Simulation summary

TiFePb (space group P6₃/mmc, #194) / r2SCAN meta-GGA (remark: not the ground state; doubtful: it includes the strain energy of another functional's geometry) / formation energy 0.19 eV/atom
TaMoS2Te2 (space group P3m1) / r2SCAN+D3(BJ) / formation energy -0.63 eV/atom
BaAu₃Ni₂ (space group P6/mmm, #191) / PET-OMat-S (machine-learned potential) / formation energy -0.28 eV/atom
Ga7Bi3As2Sb2 (space group R3m) / MS-PBEl (remark: doubtful: it includes the strain energy of another functional's geometry) / formation energy -0.08 eV/atom
Na₂AgAuTe₂ (space group P6̄m2, #187) / MS0 / formation energy -0.60 eV/atom
TaS2 (space group Pa-3) / HSE06+D3(BJ) / formation energy -0.81 eV/atom [measured: TaS2 (P63/mmc): formation enthalpy -354 kJ/mol (powder, Kubaschewski's thermochemical tables)]
Nb₄V (space group I4/m, #87) / PET-OMat-S (machine-learned potential) / formation energy 0.05 eV/atom
Tl4C2Te5Se (space group C2) / PET-MAD-S 1.6 (machine-learned potential) / formation energy 0.22 eV/atom
Zr₃AlTe (space group Cmcm, #63) / OFR2 (remark: doubtful: it includes the strain energy of another functional's geometry) / formation energy -0.43 eV/atom
CuPt-ordered In₀.₅Ga₀.₅Sb / DFT (PBEsol) / formation energy -0.08 eV/atom
ZrRuFeSn (space group F4̄3m, #216) / DFT (PBEsol) / formation energy -0.43 eV/atom
In6Se5 (space group C2/m) / AM05 (remark: doubtful: it includes the strain energy of another functional's geometry) / formation energy -0.34 eV/atom